DFT results

Calculations on Ga4Se3S [R3m] (+0.8% biaxial strain in the (0001) plane) with PBE+D3(BJ) yield a cell length a of 3.758 Å, a cell length c of 46.86 Å, a density of 4.761 g/cm³, an average nearest-neighbor distance of 2.442 Å, a shortest bond length from Se to its first coordination sphere of 2.471 Å and a maximum first-shell bond length around selenium of 2.473 Å.
With DFT (PBE), we obtain for SnAg2Cu [Fm-3m] (at 12 GPa) a theoretical energy band gap of 0.0 eV.
Calculations on RuCuAl4 [P4/mmm] (+2% biaxial strain in the (001) plane) with DFT (r2SCAN) yield a cell length a of 4.359 Å, a cell length c of 5.359 Å, a density of 4.445 g/cm³, an average nearest-neighbor distance of 2.549 Å, a shortest bond length from Al to its first coordination sphere of 2.545 Å and a maximum first-shell bond length around aluminum of 3.082 Å.
Experiment gives Mn3AlC (Pm-3m) an ordered moment of 1.25 μB (perovskite type, for Mn). With TPSS, we obtain for Mn3AlC [Pm-3m] a density of states within about 0.2 eV of the Fermi energy of 1.024 states/eV per atom, a spin polarization near EF of -44.87 % and a maximum local spin moment of 2.249 Bohr magnetons.
Calculations on Sc2PI [Fmmm] (3 GPa) with DFT (PBEsol) yield a density of states within about 0.2 eV of the Fermi energy of 0.576 states/eV per atom.
With DFT (PBEsol), we obtain for Li2BaTa2O7 [I4/mmm] an electron band mass of 0.42 m_0.
With DFT (r2SCAN), we obtain for Si5C7 [Cm] (biaxially strained by +1% in the (010) plane) a maximum first-shell bond length around silicon of 2.768 Å and an εzz (z normal to the (010) plane) of -0.061 %.
Calculations on ZrMoS4 [P-6m2] (same cell size and shape as TiMoS4) with DFT (r2SCAN) (remark: doubtful) yield a density of states within about 0.2 eV of the Fermi energy of 0.123 states/eV per atom.
With PET-OMat-S (machine-learned potential), we obtain for SnSi11 [P-4m2] (remark: without LO-TO splitting) a highest-frequency Γ mode without LO–TO splitting of 493 cm^-1.
Experimentally, Ag2O (Pn-3m) has a volume of 17.98 Å³/atom (diffraction). With DFT (r2SCAN), we obtain for cubic Ag2O [Pn-3m] a mean atomic volume of 18 Å³ per atom.
When YSb (Fm-3m) is measured, the volume is 29.28 Å³/atom (diffraction). Calculations on NaCl-type yttrium antimonide with PW91 yield a mean atomic volume of 30 Å³ per atom.
Calculations on WNbSi4 [I4_1/amd] with MACE-MPA-0 (machine-learned potential) yield a mean atomic volume of 14 Å³ per atom.
With PET-OMat-S+D3(BJ) (machine-learned potential), we obtain for hafnium tetrachloride [P2/c] (biaxially strained by -0.75% in the (001) plane) a strain energy per atom of 0.169 meV atom⁻¹ and a mean in-plane stress σ∥ (positive = tensile) of -0.149 GPa.
Calculations on CSi3 [P3m1] with DFT (PBE) yield an electronic density of states at the Fermi level N(EF) of 0.211 states/eV per atom and an average Fermi velocity of 4.937 10⁵ m/s.
With optB86b-vdW, we obtain for MoWS2Se2 [P-6m2] a mean atomic volume of 19 Å³ per atom.
Calculations on RbLiTa2O6 [Fm-3m] (at 2.5 GPa) with AM05 yield a theoretical minimum direct energy gap of 2.205 eV.